Calculated properties

| Compound | Symmetry | System | Theory | Remark | Result | experimental value |
|---|---|---|---|---|---|---|
| ordered Cd0.625Zn0.375Te | Cm | - | PBE+D3 | - | effective mass of electrons 0.07 m₀ | - |
| InBi | Immm | -1% uniaxial strain along [100] | DFT-PBEsol | - | longest center-to-vertex distance in the In coordination polyhedron 3.296 angstrom; mean strain normal to the load axis 0.194 % | - |
| W2Se3Te | P3m1 | +3% biaxial strain in the (0001) plane, other dimensions held | rev-vdW-DF2 | - | mean NN distance 2.603 angstrom; d_min(Te–first shell) 2.733 angstrom; longest center-to-vertex distance in the Te coordination polyhedron 2.733 angstrom | - |
| LiNa2SbO4 | P-6m2 | - | MACE-MPA-0 (machine-learned potential) | - | lowest ω_opt(Γ) (< 0 if imaginary) 95.88 cm⁻¹ | - |
| rock-salt NbC | Fm-3m | +0.75% biaxial strain in the (001) plane | PET-OMat-S (machine-learned potential) | without LO-TO splitting | top zone-centre optical mode 486 cm⁻¹ | unstrained NbC (Fm-3m): zone-centre TO phonon = 17 THz (zone-centre optical mode, TO and LO not distinguished) |
| AlGa2YN4 | Pm | - | PET-MAD-S 1.6 (machine-learned potential) | - | formation energy per atom -1.05 eV per atom | - |
| ordered Ta0.5Nb0.5Re | C2/m | - | DFT-PBEsol | - | density 16.91 g/cm³; mean NN distance 2.728 angstrom; a-axis length 5.504 angstrom; lattice parameter b 8.894 angstrom; lattice constant c 2.760 angstrom; β angle of the conventional unit cell 110.0 degrees | - |
| Ga2ZnNa6 | R-3m | - | DFT-PBE | without LO-TO splitting | top zone-centre optical mode 229 cm⁻¹ | - |
| ordered Sc0.5Al0.5N | I41/amd | - | SCAN | - | computed electronic band gap 1.45 eV | - |
| tetragonal ZrOS | P4/nmm | -3.6% biaxial strain in the (110) plane | DFT (r2SCAN) | - | effective mass of electrons 0.40 m₀ | - |
| ordered Ge0.5Si0.5C | P-4m2 | -2.25% (001) biaxial strain, out-of-plane dimension fixed | DFT-PBE | - | mean NN distance 1.898 angstrom; d_min(Si–first shell) 1.880 angstrom; longest center-to-vertex distance in the Si coordination polyhedron 1.880 angstrom | - |
| LaB6 | Pm-3m | +0.75% uniaxial strain along [001] | DFT (r2SCAN) | - | average volume per atom 10.3 Å³/atom | unstrained LaB6 (Pm-3m): volume = 10.26 Å³/atom (diffraction) |
| AgP2 | P21/c | +2% biaxial strain in the (001) plane, other dimensions held | DFT-PBEsol | - | computed direct band gap 0.585 eV | - |
| ZnMg5O6 | C2/m | -3.6% [100] uniaxial strain | rigid-ion Morse (force field) | - | average volume per atom 9.3 Å³/atom | - |
| ordered GeS0.5Se0.5 | Pmc21 | - | rev-vdW-DF2 | - | relative energy vs. Pmn21 ordering 0.128 meV/atom | - |
| ordered Ge0.5Si0.5O2 | P21 | - | r2SCAN+D3(BJ) | doubtful: it includes the strain energy of another functional's geometry | formation energy per atom -2.39 eV per atom | - |